{"compound": "orthorhombic Bi1 Cu1 O2", "space_group": "Immm", "system": "(010) biaxial strain, ε∥ = -2.25%, ε⊥ = 0", "method": "LAK", "hole effective mass (harmonic mean over directions) [m_e]": 1.477, "energy difference ΔE with respect to the unstrained lattice [meV atom⁻¹]": 12.31, "average in-plane normal stress (+ tensile, − compressive) [GPa]": -4.803}
{"compound": "orthorhombic O4 Ru1 W1", "space_group": "Cmmm", "system": "ε_biax = +2.4% in the (001) plane", "method": "r²SCAN", "mean density of states in a window of roughly ±0.2 eV centred on EF [states/eV per atom]": 0.398}
{"compound": "MgCd3S2Se2", "space_group": "Cm", "method": "r²SCAN", "hole effective mass (harmonic mean over directions) [m_e]": 0.358}
{"compound": "Li2Ga2S3Te", "system": "sheet, on the lattice of In2Ga2S3Te", "method": "HSE", "remark": "doubtful: the step to a band edge, which was taken from another method's bands, may not hold here", "WF [eV]": 4.80}
{"compound": "tetragonal Ba2 O1 Pb1 Sr1", "space_group": "P4/mmm", "system": "ε_biax = +3.6% in the (001) plane", "method": "LAK", "remark": "doubtful", "energy difference ΔE with respect to the unstrained lattice [meV atom⁻¹]": 13.70}
{"compound": "monoclinic Co2 O4 Pd1 Pt1", "space_group": "C2/m", "method": "GGA-PBE", "shortest bond length from Pt to its first coordination sphere [angstrom]": 2.004, "longest Pt–X distance (X = first-shell neighbor) [angstrom]": 2.004}
{"compound": "tetragonal Au3 Pd1", "space_group": "I4/mmm", "system": "ε_[001] = +0.75%, uniaxial", "method": "r²SCAN", "mean density of states in a window of roughly ±0.2 eV centred on EF [states/eV per atom]": 0.303, "⟨vF⟩ [10⁵ m/s]": 9.705, "energy difference ΔE with respect to the unstrained lattice [meV atom⁻¹]": 0.112, "uniaxial stress σ (positive in tension) [GPa]": 0.269}
{"compound": "trigonal ordered Mg0.25Zn0.75O", "space_group": "P3m1", "system": "ε_biax = +1.2% in the (11-20) plane", "method": "PET-OMat-S (machine-learned potential)", "volume [Å³ per atom]": 12.5}
{"compound": "orthorhombic Ca2 O6 Sc1 Ta1", "space_group": "Pmm2", "system": "cell parameters taken from ScPb2TaO6", "method": "GGA-PBEsol", "remark": "doubtful", "hole effective mass (harmonic mean over directions) [m_e]": 1.554}
{"compound": "monoclinic N8 Nb4 Ta3 V1", "space_group": "Cm", "system": "ε_biax = +1.2% in the (001) plane", "method": "r²SCAN", "volume [Å³ per atom]": 10.8}
{"compound": "SnZnO2", "space_group": "P4mm", "method": "PBE+D3", "remark": "doubtful: it includes the strain energy of another functional's geometry", "E_f [eV/atom]": -1.12}
{"compound": "corundum (alumina)", "system": "external pressure of 10 GPa", "method": "GW (G0W0@PBE)", "calculated direct band gap [eV]": 9.388, "measured": "Al2O3 (R-3c) at ambient pressure: band gap 8.8 eV"}